First-principles data

We ran r2SCAN+rVV10 on CdNiSnSe4 [I-4, No. 82] (remark: not the ground state) and found that its enthalpy of formation is -0.38 eV per atom.
When CuGa3As2Se2 [P-4m2, No. 115] is calculated with DFT-LDA, the enthalpy of formation is -0.39 eV per atom.
When Bi2InTe4Cl [C2/m] is calculated with r²SCAN, the atomic volume is 34.1 A^3/atom.
We ran r²SCAN on Nb2AsP [Pc, No. 7] and found that its average bond length from As to its 6 closest atoms is 2.593 Å and its average bond length from P to its 6 closest atoms is 2.577 Å.
We ran optB88-vdW on ZrV5O3 [P31m, No. 157] and found that its density of electronic states g(E) within roughly 0.2 eV on either side of the Fermi level is 0.844 states/eV per atom.
We ran r²SCAN on K3Ag3AsP [R3m] and found that its theoretical density is 4.202 g/cm^3, its ⟨dNN⟩ is 2.835 Å, its a-axis length is 5.952 Å, its cell length c is 21.13 Å, its average bond length from P to its 3 closest atoms is 2.457 Å and its average bond length from As to its 3 closest atoms is 2.556 Å.
When SnGe8Si3 [P3m1] is calculated with HSE, the incompressibility is 74 GPa.
We ran M11 on RbP3 [I4/mcm, No. 140] and found that its calculated bandgap is 5.82 eV.
When half-Heusler TiCoAs [F-43m, No. 216] is calculated with r²SCAN, the Poisson's ratio νH in the Hill approximation is 0.264, the vL (polycrystal) is 6.673 km/s, the transverse acoustic velocity vT in polycrystalline form is 3.780 km/s and the Debye characteristic temperature from elastic data is 514.6 K.
When K2Mg2PAs [P4mm, No. 99] is calculated with GGA-PBEsol (remark: doubtful), the hole conductivity effective mass (directional harmonic mean) is 0.669 m_e.
When Ca2PdO4 [Cmmm, No. 65] is calculated with r²SCAN (remark: doubtful), the hole conductivity effective mass (directional harmonic mean) is 1.636 m_e.
We ran HSE on RaPdBr6 [R-3m, No. 166] and found that its calculated smallest direct gap is 1.219 eV.
We ran WC on Heusler ZrPd2Al [Fm-3m, No. 225] and found that its lowest q = 0 optical phonon frequency ν_opt (minus sign if imaginary) is 73.00 cm-1.
We ran HSE on BeCu2SiS4 [I-42m, No. 121] (+2% (100) biaxial strain) and found that its calculated smallest direct gap is 2.804 eV.
When VPd2Ni [P4/mmm] is calculated with SevenNet-l3i5 (machine-learned potential) (remark: without LO-TO splitting), the highest phonon wavenumber at q = 0 (without LO–TO splitting) is 234 cm-1.
When GaB3P4 [Cm, No. 8] is calculated with DFT-LDA, the vL (polycrystal) is 9.095 km/s, the transverse acoustic velocity vT in polycrystalline form is 5.612 km/s and the Debye characteristic temperature from elastic data is 776.9 K.
When MgZnSe2 [P-4m2, No. 115] (strained +1.5% in shear between [100] and [001]) is calculated with DD-r2SCANH, the calculated bandgap is 3.38 eV.
When BaSi2 [P6/mmm] is calculated with AM05, the density of electronic states g(E) within roughly 0.2 eV on either side of the Fermi level is 0.582 states/eV per atom and the average Fermi velocity is 5.530 10⁵ m/s.
We ran r²SCAN on FrCs2I3Br6 [C2/m, No. 12] (remark: doubtful) and found that its hole conductivity effective mass (directional harmonic mean) is 1.477 m_e.
When Nd2Ir3Pt [R-3m] is calculated with GGA-PBEsol, the ⟨dNN⟩ is 2.823 Å, the a-axis length is 5.353 Å, the cell length c is 13.06 Å, the average bond length from Pt to its 6 closest atoms is 2.670 Å and the average bond length from Ir to its 6 closest atoms is 2.674 Å.
We ran PET-MAD-S 1.6 (machine-learned potential) on Co4ZrTaSi4 [Cmmm, No. 65] (+1.6% (001) biaxial strain) (remark: without LO-TO splitting) and found that its highest phonon wavenumber at q = 0 (without LO–TO splitting) is 523 cm-1.
We ran GFN1-xTB (tight binding) on rhombohedral Bi2Se3 [R-3m] (-3% uniaxial strain along [0001]) (remark: without LO-TO splitting) and found that its highest phonon wavenumber at q = 0 (without LO–TO splitting) is 205 cm-1. Experiment gives Bi2Se3 (R-3m) a highest zone-centre phonon of 178 cm⁻¹ (at 4 K, by Raman scattering, on a single crystal).
When Ni2CuGa [I-4m2, No. 119] is calculated with r²SCAN, the density of electronic states g(E) within roughly 0.2 eV on either side of the Fermi level is 0.523 states/eV per atom, the average Fermi velocity is 4.951 10⁵ m/s, the ħω_p (directional average) is 5.693 eV, the free-carrier plasma energy in the ab plane is 5.053 eV, the intraband plasma energy for polarisation parallel to the c axis is 6.795 eV and the ρ × λ (directional average) is 8.494 10⁻¹⁶ Ω m².
We ran DFT-LDA on CSi5 [C2/m, No. 12] (remark: doubtful: it includes the strain energy of another functional's geometry) and found that its enthalpy of formation is 0.16 eV per atom.
When TlNbO4 [P2/c, No. 13] is calculated with r²SCAN, the theoretical density is 7.795 g/cm^3, the ⟨dNN⟩ is 1.964 Å, the a-axis length is 4.999 Å, the length of lattice vector b is 5.900 Å, the cell length c is 5.222 Å and the angle between the a and c axes of the conventional cell is 91.77 degrees.
We ran HSE on LaPtAs [Cmcm, No. 63] and found that its atomic volume is 22.3 A^3/atom.
When In2Ga2PSb3 [P3m1, No. 156] (cell parameters taken from In2Ga2AsSb3) is calculated with PET-MAD-S 1.6 (machine-learned potential), the lowest q = 0 optical phonon frequency ν_opt (minus sign if imaginary) is 31.17 cm-1.
We ran rVV10 on HfNbS2Te2 [P3m1] and found that its enthalpy of formation is -0.94 eV per atom.
When 1T-HfSe2 (at a pressure of 6 GPa) is calculated with PET-OMat-S+D3(BJ) (machine-learned potential) (remark: without LO-TO splitting), the highest phonon wavenumber at q = 0 (without LO–TO splitting) is 236 cm-1.
When Ti2HfGa5 [I4mm, No. 107] is calculated with vdW-DF3-opt1, the density of electronic states g(E) within roughly 0.2 eV on either side of the Fermi level is 0.547 states/eV per atom.
When H5NBr2 [Imm2] is calculated with PET-OMAD-S+D3(BJ) (machine-learned potential) (remark: without LO-TO splitting), the highest phonon wavenumber at q = 0 (without LO–TO splitting) is 3131 cm-1.
We ran GGA-PBEsol on Ti6TaMoGe4 [C2/m, No. 12] and found that its density of electronic states g(E) within roughly 0.4 eV on either side of the Fermi level is 0.715 states/eV per atom, its G_Hill is 65.64 GPa, its isotropic Young's modulus in the Voigt–Reuss–Hill (VRH) scheme is 172.6 GPa, its maximum zone-centre vibrational frequency of the computational cell is 321.4 cm-1, its formation energy referenced to the Cmmm phases of Ti3MoGe2 and Ti3TaGe2 is 2.325 meV atom⁻¹ and its Poisson's ratio νH in the Hill approximation is 0.315.